Simulation summary

With SevenNet-0 (machine-learned potential), we obtain for Zn₂CdAl₂Se₆ in P1, triclinic a bulk modulus of 33 GPa. Calculations on BaCdGa₃ in F222, orthorhombic with HSE06 hybrid DFT yield an electronic density of states near the Fermi level (within about 0.4 eV) of 0.303 states/eV per atom and a maximum zone-centre phonon frequency ω_max of the modelled cell of 201.4 1/cm. With r2SCAN meta-GGA, we obtain for Cs₄Sn₃PbSb₄ in P3m1, trigonal (-1.6% biaxial strain parallel to (101̄0)) a lowest zone-centre optic mode frequency (negative when imaginary) of 31.64 1/cm. With r2SCAN+SOC, we obtain for AuGeAs₂ in C2/m, monoclinic (at a pressure of 5 GPa) a cell volume per atom of 18.9 Å³ per atom. With HSE06+D3(BJ), we obtain for MgVAsO₂F₈ in Cm, monoclinic a calculated smallest direct gap of 4.133 eV, a shear modulus (VRH average) of 12.74 GPa, a modulus of elasticity (Hill average) of 32.99 GPa and a Poisson's ratio νH in the Hill approximation of 0.295. With DFT (PBEsol), we obtain for Rb2ScInI4Br2 in P-1 a bulk modulus of 14 GPa. With r2SCAN+SOC, we obtain for Ag₂PtF₆ in R3̄, rhombohedral (under +2.25% shear between [11̄00] and [0001]) an E_strain of 0.231 meV/atom and a shearing stress (τ) of 0.233 GPa. With r2SCAN+rVV10, we obtain for GeBi₂Te₄ in R3̄m, rhombohedral (uniaxial strain ε = -3.6% along [11̄00]) a cell volume per atom of 32.1 Å³ per atom. As measured, unstrained GeBi2Te4 (R-3m) has a volume of 29.61 Å³/atom (diffraction). With DFT (PBEsol), we obtain for CuAgZnTiS₄ in I4̄, tetragonal a θD from elastic constants of 241.2 K. With BEEF-vdW, we obtain for HfPt₂S₄Se₂ in P3̄m1, trigonal (remark: doubtful: it relaxed to a cell whose proportions differ from the given one's by over 8%) an electron effective mass of 0.69 mₑ. With r2SCAN+rVV10, we obtain for MoWOF₈ in Cm, monoclinic a cell volume per atom of 14.9 Å³ per atom. Calculations on TaPd6In in P4/mmm with DFT (PBEsol) yield a ΔHf of -0.55 eV per atom.